Bi2Te3 (R-3m, No. 166), isolated sheet, number of layers: 1 by HSE06@PBE => ionization potential 5.6 eV; vs observed: Bi2Te3 (R-3m): ionisation energy = 5.3 eV (photoemission threshold)
Ti6BSn2 (P-62m, No. 189), Sn-site Al, sublattice concentration 1/6 by DFT-PBE => DOS near E_F (about ±0.4 eV) 0.884 states/eV per atom
Y2LuLaO6 (Cm, No. 8), (010) surface plane, slab thickness = 5.5 Å by DFT-PBEsol => ionization potential 4.0 eV
MnCoAs2 (Pmn21, No. 31), (100) surface plane, slab thickness = 6.9 Å by DFT-PBE => total magnetic moment per atom 0.7 μB/atom
TiO2-II (Pbcn, No. 60) by DFT-PBEsol => volume per atom 10 Å³ per atom; vs observed: TiO2 (P42/mnm): volume = 10.38 Å³/atom (diffraction)
Al3As2P (Cmc21, No. 36) by PET-OMat-S (machine-learned potential) => enthalpy of formation -0.5 eV per atom
VScSr2O6 (I4/m, No. 87) by DFT-HSE06 => theoretical electronic band gap 2.7 eV
Al4GaPSb4 (R3m, No. 160), (11-20) surface plane, slab thickness = 6.4 Å by DFT-PBEsol => mean nearest-neighbor separation 2.567 Å, film thickness t from the outermost nuclear positions 4.947 Å, shortest interatomic contact 2.325 Å
PbSe, isolated sheet by DFT-PBEsol => E_vac − E_CBM 3.3 eV
zinc-blende GaAs (F-43m), (110) surface, 10.0 Å film by PBE+SOC => E_vac − E_CBM 4.0 eV; vs observed: electron affinity = 4.07 eV (single crystal, (110) face, photoelectric threshold minus gap)
WSSe (P-3m1, No. 164), isolated sheet, 4-layer-thick film by PBE+D3(BJ) => theoretical electronic band gap 0.9 eV; vs observed: WSSe (P3m1): optical gap = 1.89 eV (film, 1 layer, 4 K, reflectance contrast and photoluminescence)
ordered Ga0.4Al0.6As (I-4m2, No. 119), (100) surface plane, slab thickness = 8.1 Å by rSCAN => E_vac − E_CBM 4.1 eV
PdSeS (Pca21, No. 29), (100) surface plane, slab thickness = 11.4 Å by DFT-PBEsol => work function φ 5.1 eV
Hf5ZrC2N4 (C2/m, No. 12) by DFT-PBE => density ρ 12.21 g/cm^3, mean nearest-neighbor separation 2.267 Å, a 16.83 Å, lattice parameter b 3.245 Å, unit cell dimension c 5.618 Å, angle between the a and c axes of the conventional cell 109.5 deg
W3V2 (C2/m, No. 12), (110) surface plane, slab thickness = 12.3 Å by DFT-PBEsol => work function φ 4.5 eV
t-SnBaF4, neutral vacancy on the F sublattice (next to 1 Sn), 24-atom supercell, referenced to the pure elements by SevenNet-0 (machine-learned potential) (remark: doubtful: it includes the strain energy of another functional's geometry) => energy of formation 4.4 eV
W2Ta (Fmmm, No. 69), (001) surface plane, slab thickness = 20.4 Å by PW91 (remark: doubtful: it includes the strain energy of another functional's geometry) => E_surf 3.3 J/m²
Co2Cu (P-3m1), (11-20) surface, 6.2 Å film by DFT-PBEsol => total magnetic moment per atom 1.1 μB/atom
Si2GeN4 (Imma, No. 74) by DFT-PBEsol => density ρ 4.955 g/cm^3, mean nearest-neighbor separation 1.827 Å, a 5.584 Å, lattice parameter b 5.605 Å, unit cell dimension c 7.915 Å, average bond length from Ge to its 4 closest atoms 1.958 Å
ordered Ga0.5Al0.5N (P3m1, No. 156), N-site Si (site 6 of 6), sublattice concentration 1/24 by DFT-r2SCAN => substitution energy E_sub 6.9 eV
ε-Fe2N-type W2C, neutral vacancy on the C sublattice (site 1 of 2), C-rich environment, 27 atoms per supercell by DFT-r2SCAN => energy of formation 0.4 eV
In4Al2P3Sb3 (P3m1), neutral Sb vacancy (next to 3 Al and 1 In), 36-atom cell, from the pure elements by WC (remark: doubtful: it includes the strain energy of another functional's geometry) => energy of formation 3.2 eV
L12 Pd3La, neutral native Pd interstitial, supercell of 32 atoms by DFT-PBEsol (remark: doubtful) => DOS near E_F (about ±0.4 eV) 0.276 states/eV per atom
w-AlN, (10-10) surface plane, slab thickness = 13.5 Å by PBE+D3 => E_vac − E_CBM 2.9 eV; vs observed: AlN (P63mc): electron affinity = 1.9 eV
Sc2S3 (C2/m, No. 12), (010) surface plane, slab thickness = 10.9 Å by DFT-PBEsol => E_vac − E_CBM 4.2 eV
Al6As5P (P31m) by PET-MAD-S 1.6 (machine-learned potential) => volume per atom 23 Å³ per atom
SnZrBa2O6 (P4/mmm, No. 123) by DFT-r2SCAN => theoretical electronic band gap 3.0 eV; vs observed: BaZr0.5Sn0.5O3 (alloy, Pm-3m): band gap = 4.2 eV (UV-vis diffuse reflectance at room temperature)
In4CuAg (I422, No. 97), (100) surface plane, slab thickness = 13.5 Å by PBE+D3(BJ) (remark: doubtful) => DOS near E_F (about ±0.2 eV) 0.411 states/eV per atom
MgCsCl3 (P63/mmc, No. 194), (10-10) surface plane, slab thickness = 6.2 Å by PBE0@PBE => theoretical minimum direct band gap 7.065 eV; vs observed: bulk MgCsCl3 (P63/mmc): band gap = 8.5 eV
Al7Ni6Ru (P4/mmm, No. 123), Ni-site Fe (site 1 of 3), x_Fe = 16.7% by DFT-PBE => DOS near E_F (about ±0.4 eV) 0.509 states/eV per atom
tetragonal NbLaO4, (001) surface plane, slab thickness = 8.6 Å by WC => E_vac − E_CBM 3.0 eV
NiO (R-3m) by AM05 => maximum local spin moment 1.196 μB; vs observed: ordered moment = 1.94 μB (for Ni, 2 K, neutron powder diffraction)